Simulation summary

| Compound | Space group | Method | Volume [Å³ per atom] | lab value |
|---|---|---|---|---|
| In4AlSb5 | Cm | PET-OMAD-S (machine-learned potential) | 33.5 | - |
| intermetallic SrCd | Pm-3m, cubic | DFT (PBE) | 33.7 | volume 32.07 Å³/atom (diffraction) |